DFT results

Crystal  Symmetry  Method  Result  experimental value
GeSb<sub>4</sub>Se<sub>7</sub>  P-3m1  r2SCAN+rVV10  ΔE(VB1–VB2) 0.33 eV  -
LiBaB9O15  R3c  r2SCAN  mean atomic volume 11.5 Å^3/atom  volume 11.54 Å³/atom (diffraction)